- YNi5 in P6/mmm: r2SCAN cell volume per atom 13.2 Å³/atom [lab value: volume = 13.65 Å³/atom (diffraction)]
- MnFe2O4 in I-42d: r2SCAN+U cell volume per atom 12.9 Å³/atom [lab value: MnFe2O4 (Fd-3m): volume = 10.96 Å³/atom (diffraction)]
- MnIn2O4 in Fd-3m: PBE cell volume per atom 13.6 Å³/atom
- Te2S3Br2 in C2: r2SCAN+D4 cell volume per atom 30.2 Å³/atom
- Mg2Ni3FeO8 in R3m: r2SCAN cell volume per atom 9.9 Å³/atom
- Ca3La2Sb4 in P-3m1: r2SCAN+rVV10 cell volume per atom 36.8 Å³/atom
- Mo5Te7Se3 in R3m: r2SCAN+rVV10 cell volume per atom 24.1 Å³/atom
- beryllium molybdate in P3_121: r2SCAN cell volume per atom 14.3 Å³/atom
- CsBaCl3 in P4/nmm: r2SCAN+rVV10 cell volume per atom 32.9 Å³/atom
- VFe2B2 in Pmmn: PBE cell volume per atom 9.3 Å³/atom
- filled skutterudite EuRu4P12: r2SCAN cell volume per atom 15.4 Å³/atom
- Bi2Br3F3 in P21, no spin: PBE cell volume per atom 27.7 Å³/atom
- sodium hydroxide in P2_1/c: r2SCAN cell volume per atom 9.8 Å³/atom [lab value: NaOH (P21/m): volume = 10.98 Å³/atom (diffraction)]
- Cs2CaMgBi2 in P-4m2: r2SCAN+rVV10 cell volume per atom 40.8 Å³/atom
- lead hydroxyiodide in P3m1: r2SCAN+rVV10 cell volume per atom 21.4 Å³/atom [lab value: Pb(OH)I (Pnma): volume = 21.56 Å³/atom (diffraction)]
- cesium cadmium chloride in P4/mmm: r2SCAN+rVV10 cell volume per atom 28.4 Å³/atom [lab value: CsCdCl3 (P63/mmc): volume = 29.21 Å³/atom (diffraction)]
- KSn2IrS6 in P-31m: r2SCAN cell volume per atom 27.5 Å³/atom
- orthorhombic lanthanum vanadite: r2SCAN+U cell volume per atom 12.2 Å³/atom [lab value: volume = 12.08 Å³/atom (diffraction)]
- MgVO(PO4) in C2/c: r2SCAN cell volume per atom 10.9 Å³/atom
- LiSrBi in P63/mmc: PBE cell volume per atom 29.9 Å³/atom
- Ba5Lu2Hf5O18 in P21: HSE06 cell volume per atom 14.3 Å³/atom
- Ba8Au3 in R-3m: r2SCAN cell volume per atom 53.8 Å³/atom
- Li3CuS4 in I-42m: r2SCANh cell volume per atom 19.9 Å³/atom
- GdPt4In in C222_1: r2SCAN cell volume per atom 18.3 Å³/atom
- RbLi4F5 in F-43m: HSE06 cell volume per atom 13.1 Å³/atom
- LaPtAl in Pnma: r2SCAN cell volume per atom 21.8 Å³/atom
- MnVMoO6 in Pc: r2SCAN cell volume per atom 10.4 Å³/atom
- Ce2N in R-3m: r2SCAN cell volume per atom 23.6 Å³/atom
- NaVO2 in R-3m: r2SCAN cell volume per atom 10.3 Å³/atom
- V5O6 in C2/m: r2SCAN+U cell volume per atom 10.3 Å³/atom
- Fe2VGa in Fm-3m: r2SCAN cell volume per atom 12.2 Å³/atom
- LiCaGdSn in F-43m: r2SCAN cell volume per atom 26.6 Å³/atom